| crystal | space group | system | method | result | experimental value |
|---|---|---|---|---|---|
| Cs2AgIrCl6 | Fm-3m | - | PBE | formation energy per atom -1.1 eV atom⁻¹ | - |
| BPO4 (boron phosphate) | P1 | - | DD-r²SCANH | minimum direct energy gap less the fundamental gap with the dielectric-dependent hybrid DD-r²SCANH 0.19 eV | - |
| K2BaI4 | I-42d | - | r²SCAN+rVV10 | formation energy per atom -1.9 eV atom⁻¹ | - |
| NaAsS2 | P2_1/c | start: r²SCAN | G0W0@r²SCAN | lowest direct QP gap from one-shot GW starting from r2SCAN 2.52 eV; offset of the smallest direct gap above the band gap in G0W0 starting from r2SCAN 0.00 eV | band gap 2.23 eV |
| cubic BaZrO3 | Pm-3m | - | r²SCANh | cell volume per atom 15 Å3/atom | volume 14.73 Å³/atom (diffraction) |
| AgBiTeI2 | P3m1 | - | r²SCAN+D4 | formation energy per atom -0.3 eV atom⁻¹ | - |
| Y2Ru2O7 | Fd-3m | - | a test of r²SCAN's magnetic order (no splitting calculated) | average altermagnetic spin splitting (HSE06) 0.000 eV | - |
| La2ScRh3 | R-3m | - | PBE | net spin moment 0.0 μ_B/atom | - |
| SnGe4Te5 | P21/m | - | r²SCAN+rVV10 | computed E_gap 0.1 eV | - |
| Rb2CoPtF6 | P4/mmm | - | r²SCAN+U | cell volume per atom 15 Å3/atom | - |
| Lu2ZrSeS4 | Cm | - | r2SCAN | cell volume per atom 25 Å3/atom | - |
| RbScSe2 | P6_3/mmc | - | HSE06 | computed smallest direct band-gap energy Eg,dir 3.14 eV | - |
| BaCuSn | P6_3/mmc | - | PBE | net spin moment 0.0 μ_B/atom | - |
| Ta2V3Si | P6_3/mmc | - | r2SCAN | density 10.32 g cm⁻³; cohesive energy Ec 6.14 eV atom⁻¹; D(EF) 0.90 per eV per atom | - |
| Fe(OH)F | Pnma | double counting: following, kelvin: 600 | PBEsol+DMFT at 600 K | magnetic-ion character at the poorer band edge in DMFT, set to 0 if gapless or if a wide band determines the gap 0.0 % | - |
| Na7Fe2S6 | C2/m | - | r2SCAN | net spin moment 0.0 μ_B/atom | - |